Computed values

BaB2S4 [I422] | r²SCAN, from the elastic constants | longitudinal sound velocity vl (polycrystalline average) 4.86 km s⁻¹ | vt (polycrystal) 2.70 km s⁻¹ | elastic Debye temperature 309 K
CaNb₂O₄ [Pbcm, #57] | r²SCAN, from the elastic constants | longitudinal sound velocity vl (polycrystalline average) 6.89 km s⁻¹ | vt (polycrystal) 3.69 km s⁻¹ | elastic Debye temperature 506 K
CsPdTlAs₂ [Cmcm, #63] | r²SCAN+rVV10, from the elastic constants | longitudinal sound velocity vl (polycrystalline average) 2.32 km s⁻¹ | vt (polycrystal) 1.09 km s⁻¹ | elastic Debye temperature 117 K
RhF₃ [R-3c, #167] | r²SCAN, from the elastic constants | longitudinal sound velocity vl (polycrystalline average) 4.62 km s⁻¹ | vt (polycrystal) 2.65 km s⁻¹ | elastic Debye temperature 365 K
Li₄PdHg₂Cd [I4/mmm, #139] | r²SCAN, from the elastic constants | longitudinal sound velocity vl (polycrystalline average) 2.83 km s⁻¹ | vt (polycrystal) 1.37 km s⁻¹ | elastic Debye temperature 172 K
scheelite-type NaReO₄ | r²SCAN, from the elastic constants | longitudinal sound velocity vl (polycrystalline average) 3.13 km s⁻¹ | vt (polycrystal) 1.71 km s⁻¹ | elastic Debye temperature 236 K
XeIBr [P2₁/c, #14] | r²SCAN+rVV10, from the elastic constants | longitudinal sound velocity vl (polycrystalline average) 1.72 km s⁻¹ | vt (polycrystal) 0.93 km s⁻¹ | elastic Debye temperature 81 K
K₂UO₄ [Pbam, #55] | r²SCAN, from the elastic constants | longitudinal sound velocity vl (polycrystalline average) 4.26 km s⁻¹ | vt (polycrystal) 2.35 km s⁻¹ | elastic Debye temperature 286 K
YNb₃O₆ [P-62m, #189] | r²SCAN, from the elastic constants | longitudinal sound velocity vl (polycrystalline average) 7.16 km s⁻¹ | vt (polycrystal) 4.12 km s⁻¹ | elastic Debye temperature 573 K
PtSiS [P213] | r²SCAN, from the elastic constants | longitudinal sound velocity vl (polycrystalline average) 5.71 km s⁻¹ | vt (polycrystal) 3.27 km s⁻¹ | elastic Debye temperature 424 K
CaGaAlAs₂ [R3m, #160] | r²SCAN+rVV10, from the elastic constants | longitudinal sound velocity vl (polycrystalline average) 5.45 km s⁻¹ | vt (polycrystal) 3.26 km s⁻¹ | elastic Debye temperature 375 K
Nb₅B₃C [Cmcm, #63] | r²SCAN, from the elastic constants | longitudinal sound velocity vl (polycrystalline average) 7.63 km s⁻¹ | vt (polycrystal) 4.31 km s⁻¹ | elastic Debye temperature 614 K
ordered GeTe₀.₅Se₀.₅ [R3m, #160] | r²SCAN+rVV10, from the elastic constants | longitudinal sound velocity vl (polycrystalline average) 3.24 km s⁻¹ | vt (polycrystal) 1.93 km s⁻¹ | elastic Debye temperature 193 K
BaPbW2O8 [I-4] | r²SCAN, from the elastic constants | longitudinal sound velocity vl (polycrystalline average) 3.62 km s⁻¹ | vt (polycrystal) 1.67 km s⁻¹ | elastic Debye temperature 221 K
La₃Te₄ [I-43d, #220] | r²SCAN+rVV10, from the elastic constants | longitudinal sound velocity vl (polycrystalline average) 3.64 km s⁻¹ | vt (polycrystal) 1.92 km s⁻¹ | elastic Debye temperature 200 K [experimental value: Debye temperature = 205 K (calorimetric, low-temperature heat capacity)]
FePS [P2₁/c, #14] | r²SCAN, from the elastic constants | longitudinal sound velocity vl (polycrystalline average) 8.38 km s⁻¹ | vt (polycrystal) 5.33 km s⁻¹ | elastic Debye temperature 734 K
Cu₂BeSiSe₄ [I-4, #82] | r²SCAN, from the elastic constants | longitudinal sound velocity vl (polycrystalline average) 5.01 km s⁻¹ | vt (polycrystal) 2.76 km s⁻¹ | elastic Debye temperature 336 K
LaHoO₂Te [I4mm, #107] | r²SCAN, from the elastic constants | longitudinal sound velocity vl (polycrystalline average) 4.07 km s⁻¹ | vt (polycrystal) 2.09 km s⁻¹ | elastic Debye temperature 242 K
rhombohedral SrUO₄ | r²SCAN, from the elastic constants | longitudinal sound velocity vl (polycrystalline average) 5.30 km s⁻¹ | vt (polycrystal) 2.65 km s⁻¹ | elastic Debye temperature 364 K
delafossite CuCoO₂ [R-3m, #166] | r²SCAN+U, from the elastic constants | longitudinal sound velocity vl (polycrystalline average) 6.89 km s⁻¹ | vt (polycrystal) 3.48 km s⁻¹ | elastic Debye temperature 528 K
YBiCu₂S₄ [P3m1, #156] | PBEsol, from the elastic constants | longitudinal sound velocity vl (polycrystalline average) 4.69 km s⁻¹ | vt (polycrystal) 2.38 km s⁻¹ | elastic Debye temperature 289 K
TlGaSn₂Se₆ [P1, #1] | r²SCAN+rVV10, from the elastic constants | longitudinal sound velocity vl (polycrystalline average) 2.52 km s⁻¹ | vt (polycrystal) 1.34 km s⁻¹ | elastic Debye temperature 138 K
Pa₃Co₃Sb₄ [I-43d, #220] | r²SCAN, from the elastic constants | longitudinal sound velocity vl (polycrystalline average) 4.57 km s⁻¹ | vt (polycrystal) 2.52 km s⁻¹ | elastic Debye temperature 306 K
KScOF₂ [P4/mmm, #123] | r²SCAN, from the elastic constants | longitudinal sound velocity vl (polycrystalline average) 7.47 km s⁻¹ | vt (polycrystal) 4.34 km s⁻¹ | elastic Debye temperature 582 K